[DFT-PBEsol] BaO in P6₃/mmc: modulus of rigidity (Hill average) = 14.56 GPa, VRH-averaged elastic modulus E = 40.56 GPa, Poisson's ratio νH in the Hill approximation = 0.392; vs experimental value: BaO (Fm-3m): Poisson's ratio = 0.297 (isotropic average of measured elastic constants); BaO (rock salt, Fm-3m): shear modulus = 35.37 GPa (298 K, adiabatic, Hill average of single-crystal constants, ultrasonic pulse)
[DFT-PBEsol] rutile ZnF₂ in P4₂/mnm, biaxially strained by +1% in the (001) plane: mean atomic volume = 12 Å³ per atom; vs experimental value: unstrained ZnF2 (P42/mnm): volume = 11.56 Å³/atom (293 K, diffraction)
[PET-OMAD-S (machine-learned potential)] hexagonal La2O3 in P-3m1, at 2 GPa (remark: doubtful: it relaxed to a cell whose proportions differ from the given one's by over 8%): modulus of rigidity (Hill average) = 63.84 GPa, VRH-averaged elastic modulus E = 160.2 GPa, single-crystal elastic constant C11 = 358.5 GPa, single-crystal elastic constant C12 = 59.44 GPa, single-crystal elastic constant C13 = 54.83 GPa, single-crystal elastic constant C33 = 99.26 GPa
[GFN1-xTB (tight binding)] cubic BAs in F-43m, +2.4% biaxial strain in the (001) plane, other dimensions held: conduction-band effective mass = 0.38 m0
[DFT-PBE] LaPd2As2 in I4/mmm: near-Fermi-level density of states (DOS, window half-width ≈ 0.2 eV) = 0.317 states/eV per atom
[PET-MAD-S 1.6 (machine-learned potential)] ordered TaGe₀.₅Si₁.₅ in P4mm: softest optical mode frequency at q = 0 (negative if unstable) = 125.5 1/cm
[HSE03] TiPdGe in F4̄3m: calculated E_gap = 0.8 eV
[PET-OMAD-S (machine-learned potential)] Mg3Sb2 in C2/m: modulus of rigidity (Hill average) = 19.39 GPa, VRH-averaged elastic modulus E = 50.92 GPa, Poisson's ratio νH in the Hill approximation = 0.313, longitudinal wave velocity of the polycrystalline aggregate = 4.172 km/s, transverse elastic wave velocity in the polycrystal = 2.178 km/s, Debye temperature ΘD from the average sound velocity = 245.8 K; vs experimental value: Mg3Sb2 (P-3m1): shear modulus = 15.7 GPa (resonant ultrasound spectroscopy), Young's modulus = 41 GPa (approximate value), longitudinal speed of sound = 3.79 km/s, transverse speed of sound = 1.984 km/s (polycrystal, resonant ultrasound spectroscopy), Debye temperature = 241 K (single crystal, calorimetric, T^3 term of low-temperature heat capacity)
[DFT-PBEsol] T2-MgAl₂C₂ in P3̄m1, [112̄0] axis strained by +2%, remaining dimensions unchanged: conduction-band effective mass = 0.36 m0
[DFT-PBEsol] Ba2Mg4SbAs3 in Cm: modulus of rigidity (Hill average) = 31.91 GPa, VRH-averaged elastic modulus E = 77.77 GPa, highest Γ-point phonon frequency of the simulation cell = 288.8 1/cm, ΔE_mix vs. P3̄m1 BaMg₂Sb₂ and P3̄m1 BaMg₂As₂ = 13.46 meV atom⁻¹, Poisson's ratio νH in the Hill approximation = 0.218, longitudinal wave velocity of the polycrystalline aggregate = 4.536 km/s
[DFT-PBEsol] Ca₃NSb in Pm3̄m: ΔHf = -1.2 eV/atom
[DFT-PBEsol] zinc-blende ZnTe: modulus of rigidity (Hill average) = 24.15 GPa, VRH-averaged elastic modulus E = 62.75 GPa, single-crystal elastic constant C11 = 72.94 GPa, single-crystal elastic constant C12 = 41.61 GPa, single-crystal elastic constant C44 = 32.29 GPa; vs experimental value: shear modulus = 23.5 GPa, Young's modulus = 64 GPa (zincblende, isotropic polycrystal average), C11 = 71.3 GPa (300 K), C12 = 40.9 GPa (cubic), C44 = 31.1 GPa (cubic, single crystal, 298 K)
[DFT-r2SCAN] WMoNSi in Pmm2, constrained to the WMoCSi lattice: ⟨dNN⟩ = 2.285 Å, N-site bond length averaged over the 6 nearest neighbours = 2.223 Å
[DFT-r2SCAN] ScAg₂ in I4/mmm, constrained to the ScCu₂ lattice: near-Fermi-level density of states (DOS, window half-width ≈ 0.2 eV) = 0.298 states/eV per atom, mean Fermi velocity ⟨vF⟩ = 6.035 10⁵ m/s
[DFT-PBEsol] beta-LiAl, uniaxial strain ε = -1.5% along [111]: c-axis resistivity scaling figure of merit (ρ0λ) = 42.28 10⁻¹⁶ Ω m², strain-induced change in total energy = 1.230 meV atom⁻¹, uniaxial tensile stress (negative in compression) = -1.815 GPa
[DFT-PBEsol] ScAlAs₂ in P3m1: softest optical mode frequency at q = 0 (negative if unstable) = 45.61 1/cm, isotropic average of the lattice thermal conductivity tensor at 300 K = 5.101 W/m·K, κL (⊥ c, 300 K) = 5.964 W/m·K, lattice thermal conductivity parallel to c (300 K) = 3.375 W/m·K, average κL at 300 K (isotopically pure) = 5.101 W/m·K, ε∞ (isotropic average) = 9.909
[DFT-PBEsol] Heusler HfNi₂Al: ΔHf = -0.7 eV/atom; vs experimental value: formation enthalpy = -232.8 kJ/mol (high-temperature direct synthesis calorimetry)
[DFT-PBEsol] ZrScNi₄Si₄ in Cmmm: mean Zr–neighbor distance (16 nearest neighbors) = 2.966 Å
[DFT-PBEsol] rock-salt ZrN in Fm-3m: unit cell dimension a = 4.552 Å, crystal density = 7.409 g/cm^3, ⟨dNN⟩ = 2.276 Å, shortest N–neighbor distance in the first coordination shell = 2.276 Å, d_max from N to its first coordination shell = 2.276 Å; vs experimental value: a = 4.577 Å (fcc), density = 7.3 g/cm³ (cubic, 293 K)
[GFN1-xTB (tight binding)] graphite (C) in P63/mmc, +1.5% biaxial strain in the (0001) plane, other dimensions held: calculated E_gap = 0.0 eV; vs experimental value: unstrained C (graphite, P63/mmc): band gap = 0.0 eV (0 K)
[RPBE] beta-WB: near-Fermi-level density of states (DOS, window half-width ≈ 0.2 eV) = 0.414 states/eV per atom, mean Fermi velocity ⟨vF⟩ = 6.478 10⁵ m/s
[DFT (LDA)] H-phase Ti₂CS: mean atomic volume = 12 Å³ per atom; vs experimental value: volume = 12.49 Å³/atom (diffraction)
[DFT-r2SCAN] TiWC in P3m1: ΔHf = -0.6 eV/atom
[LAK] zinc-blende ZnSe in F-43m, -1% biaxial strain in the (111) plane: strain-induced change in total energy = 2.625 meV atom⁻¹, avg. in-plane stress (+ = tension) = -1.444 GPa